First-principles data

Cs₃YV₂O₈ in P3̄m1 / r²SCAN+rVV10 / atomic volume: 18.8 Å³/atom
RbCrF₄ in P4/mmm / r²SCAN+rVV10 / atomic volume: 15.3 Å³/atom
CeEu₂AuO₆ in P1̄ / r²SCAN / atomic volume: 14.6 Å³/atom
half-Heusler TiPtSn / GGA-PBE / atomic volume: 20.1 Å³/atom [expt.: volume 19.48 Å³/atom (diffraction)]
LiMg₂Tl in Fm3̄m / r²SCAN / atomic volume: 20.6 Å³/atom [expt.: volume 19.97 Å³/atom (diffraction)]
FeOCl·H2O in Aem2 / r²SCAN+rVV10 / atomic volume: 14.7 Å³/atom
KFe₄Sb₁₂ in Im3̄ / r²SCAN / atomic volume: 23.3 Å³/atom
Mo₃Se₄Cl₄ in P3m1 / r²SCAN+rVV10 / atomic volume: 21.8 Å³/atom